Computed values

Compound & Symmetry & Case & Theory & Remark & Result & expt. \\
\hline
β-cristobalite silica & Fd-3m, cubic & at 4.5 GPa & MS2 & - & CBM effective mass 0.60 m_0 & SiO2 (amorphous): electron mass = 0.5 m_e (film, tunnelling effective mass, thermally grown thin oxide, Fowler-Nordheim tunnelling) \\
Ge₂SiN₄ & Pm, monoclinic & -2% uniaxial strain along [010] & PET-OMAD-S+D3(BJ) (machine-learned potential) & - & strain energy 5.798 meV/atom; uniaxial stress (tension positive) -8.138 GPa & - \\
CsCl-type LiAg & Pm-3m & - & r2SCAN & doubtful & Fermi velocity averaged over the Fermi surface 9.296 10⁵ m/s & - \\
Co3PdCu2 & P3m1 & - & MACE-MPA-0 (machine-learned potential) & without LO-TO splitting & highest optical phonon frequency at Γ 250 cm^-1 & - \\
Pb₂BiNbO₆ & Amm2, orthorhombic & -1% biaxial strain in the (010) plane & mBJ & - & calculated smallest valence-to-conduction band gap at the same k-point 2.639 eV & - \\
anatase (titanium dioxide) & - & -1.5% biaxial strain in the (001) plane & PBEsol & - & volume per atom 11.3 Å3/atom & unstrained TiO2 (I41/amd): volume = 11.36 Å³/atom (diffraction) \\
Nb₄SbAsBi₂ & Pc, monoclinic & - & PBEsol & - & volume per atom 20.7 Å3/atom & - \\
trigonal antimony triiodide & - & - & r²SCAN+rVV10 & - & calculated energy gap 2.22 eV & band gap = 2.2 eV \\
Ni3As4O6F6 & I-43m & - & r2SCAN & - & calculated gap between occupied and unoccupied bands at the sampled k-points (may overestimate the band gap, reported as 0 below 0.1 eV) 2.38 eV & - \\
CdZnSSe & P3m1 & -2.4% biaxial strain in the (0001) plane & PBE & - & calculated smallest valence-to-conduction band gap at the same k-point 1.049 eV & Cd0.5Zn0.5S0.5Se0.5 (wurtzite, P63mc): band gap = 2.43 eV (film, 300 K, optical transmission) \\
delta1-molybdenum mononitride & - & - & PET-OMat-S (machine-learned potential) & - & volume per atom 10.2 Å3/atom & MoN (P63mc): volume = 10.01 Å³/atom (diffraction) \\
t-zirconia & - & +3% biaxial strain in the (110) plane, other dimensions held & B3LYP & - & calculated energy gap 5.84 eV & unstrained ZrO2 (tetragonal, P42/nmc): band gap = 5.8 eV \\
CaIrO3-type Ga2O3 & Cmcm & - & revPBE & doubtful: it includes the strain energy of another functional's geometry & total-energy difference E − E_C2/m 291.2 meV/atom & - \\
Mg₃CdN₂I₂ & Cmm2, orthorhombic & +1.6% uniaxial strain along [010] & PBEsol & - & volume per atom 22.2 Å3/atom & - \\
Pt₂CuAl & P4/mmm, tetragonal & -1.5% uniaxial strain along [110] & PBE & - & volume per atom 14.0 Å3/atom & - \\
Cs₂CoSiO₄ & Cmc2₁, orthorhombic & no spin & PBEsol & doubtful & calculated energy gap 0.00 eV & - \\
Pt₃NiSi₄ & Cmc2₁, orthorhombic & -1% biaxial strain in the (001) plane & PBEsol & - & volume per atom 14.0 Å3/atom & - \\
scandium oxysulfide (Sc₂O₂S) & P6₃/mmc, hexagonal & +1.5% uniaxial strain along [1-100] & PBEsol & without LO-TO splitting & highest optical phonon frequency at Γ 609 cm^-1 & - \\
V₂RuCoGe₂ & Pmn2₁, orthorhombic & - & r2SCAN & - & average DOS within approximately ±0.4 eV of the Fermi level 0.873 states/eV per atom & - \\
CsInNb₂O₇ & P4/mmm, tetragonal & - & MACE-MPA-0 (machine-learned potential) & - & volume per atom 16.4 Å3/atom & - \\
Ba₃Ti₂SnO₉ & Pmm2, orthorhombic & - & PBE & - & maximum first-shell Sn–neighbour separation r_max 2.121 Å & - \\
lithium calcium germanate (Li₂CaGeO₄) & I-42m, tetragonal & -0.5% biaxial strain in the (001) plane & PBEsol & - & lattice parameter a 5.100 Å; cell length c 6.613 Å; calculated density 3.679 g/cm³; average nearest-neighbor distance ⟨dNN⟩ 1.888 Å; shortest center-to-vertex distance in the O coordination polyhedron 1.771 Å; maximum first-shell O–neighbour separation r_max 1.952 Å & unstrained Li2CaGeO4 (I-42m): a = 5.141, c = 6.595 Å (diffraction) \\
cubic CsPbBr3 & Pm-3m & +3% biaxial strain in the (111) plane, other dimensions held & PBEsol & - & average nearest-neighbor distance ⟨dNN⟩ 3.232 Å; shortest center-to-vertex distance in the Br coordination polyhedron 2.992 Å; maximum first-shell Br–neighbour separation r_max 2.992 Å & - \\
ScBN₂ & P3m1, trigonal & - & PET-OMAD-S (machine-learned potential) & - & enthalpy of formation -0.84 eV atom⁻¹ & - \\
praseodymium(III) oxide (Pr₂O₃) & P-3m1, trigonal & - & HSE03 & - & net spin moment 0.80 Bohr magnetons per atom & - \\
CdSiAsCl & P3m1, trigonal & - & MS2 & - & calculated energy gap 0.00 eV & - \\
AgCd₂CCl & P4/mmm, tetragonal & - & r2SCAN & - & direction-averaged hole mass mh (harmonic mean) 0.449 m_0 & - \\
cubic BaFeO₃ & - & no spin & LDA & doubtful & average DOS within approximately ±0.4 eV of the Fermi level 1.161 states/eV per atom & - \\
zinc metasilicate (ZnSiO₃) & C2/m, monoclinic & -2.25% uniaxial strain along [010], other dimensions held & GLLB-SC & doubtful & direction-averaged hole mass mh (harmonic mean) 1.457 m_0 & - \\
Mg₄SSeTe₂ & P3m1, trigonal & - & PET-OMat-S (machine-learned potential) & - & enthalpy of formation -1.07 eV atom⁻¹ & - \\
In₄SbP₃ & P-43m, cubic & +2.4% biaxial strain in the (001) plane & LDA & without LO-TO splitting & highest optical phonon frequency at Γ 297 cm^-1 & - \\
KZn₂ & Fd-3m, cubic & - & r2SCAN & - & enthalpy of formation 0.16 eV atom⁻¹ & - \\